Within DFT-r2SCAN, RaSc8As4Se6 (P2/m) is found to have a volume of 23.9 Å³/atom. Within r2SCAN+rVV10, Ba5La3Sb6 (P21) is found to have a volume of 37.3 Å³/atom. LaMo6Se4S4 (P1) was studied in DFT-r2SCAN, where its volume equals 20.1 Å³/atom. aluminum oxyfluoride (Pnma) was studied in r2SCAN+rVV10, where its volume equals 10.0 Å³/atom. Within DFT-r2SCAN, Sr2Ag5Zn5 (Pmmm) is found to have a volume of 19.9 Å³/atom. Mg2Sn3Se8 (P-3m1) was studied in r2SCAN+rVV10, where its volume equals 24.6 Å³/atom. Within r2SCAN+rVV10, Sr2AlSi (R3m) is found to have a volume of 32.7 Å³/atom. La2Ru2Sn (C2/c) was studied in DFT-r2SCAN, where its volume equals 23.8 Å³/atom. Cs2HfI4Cl2 (C2/m) was studied in r2SCAN+rVV10, where its volume equals 39.4 Å³/atom. La2CoCuGe2N2 (P-4m2) was studied in DFT-PBEsol, where its volume equals 15.8 Å³/atom. Within r2SCAN+U+rVV10, FeAsO3(SO4) (P-3) is found to have a volume of 11.1 Å³/atom. Within DFT-r2SCAN, Nb6V2O7 (Fm-3m) is found to have a volume of 11.3 Å³/atom. cesium auride (Cmmm) was studied in r2SCAN+rVV10, where its volume equals 36.2 Å³/atom. In experiments on CsAu (Pm-3m), the volume is 38.60 Å³/atom (293 K, diffraction). Within DFT-r2SCAN, Zr6SiSb2 (P-6) is found to have a volume of 21.9 Å³/atom. Within DFT-r2SCAN, PdGa (P213) is found to have a volume of 14.8 Å³/atom. Experiment gives it a volume of 14.68 Å³/atom (295 K, diffraction). Ti4Ag2Au3C3 (P6_3/mmc) was studied in DFT-PBEsol, where its volume equals 13.6 Å³/atom. Within DFT-r2SCAN, α-Ta5Si3 (I4/mcm) is found to have a volume of 15.8 Å³/atom. In experiments on it, the volume is 15.76 Å³/atom (diffraction). InGe4SbTe6 (P-3m1) was studied in r2SCAN+rVV10, where its volume equals 28.1 Å³/atom. Within DFT-HSE06, PbLa3W6O24 (P1) is found to have a volume of 15.1 Å³/atom. Co4ZnB4 (Immm) was studied in DFT-r2SCAN, where its volume equals 8.5 Å³/atom. Within DFT-r2SCAN, Ti2V2O9 (C2/m) is found to have a volume of 12.5 Å³/atom. Sr3Sn4Se (I4/mcm) was studied in r2SCAN+rVV10, where its volume equals 30.2 Å³/atom. Ti4Hg4C3 (P-3m1) (spin polarisation off) was studied in DFT-r2SCAN, where its volume equals 15.1 Å³/atom. Within r2SCAN+rVV10, NaSrAlH2F4 (P3) is found to have a volume of 11.6 Å³/atom. Within DFT-r2SCAN, InZr3S6 (P-31m) is found to have a volume of 27.0 Å³/atom. Within r2SCAN+rVV10, Na2CuSbS4 (I-42m) is found to have a volume of 23.9 Å³/atom. YZn8Co15S32 (R-3m) was studied in DFT-r2SCAN, where its volume equals 16.1 Å³/atom. Within HSEsol, K7Ba8CuNb8S32 (P1) is found to have a volume of 28.4 Å³/atom. Cs5Y4O8 (R-3m) was studied in r2SCAN+rVV10, where its volume equals 28.1 Å³/atom. Within r2SCAN+rVV10, Li2BeMo2Si3N8 (P6_3/mmc) is found to have a volume of 9.1 Å³/atom. Within DFT-r2SCAN, CaCdHfS4 (P4122) is found to have a volume of 24.0 Å³/atom. Within DFT-r2SCAN, Cr2GeB2 (P-4m2) is found to have a volume of 10.1 Å³/atom.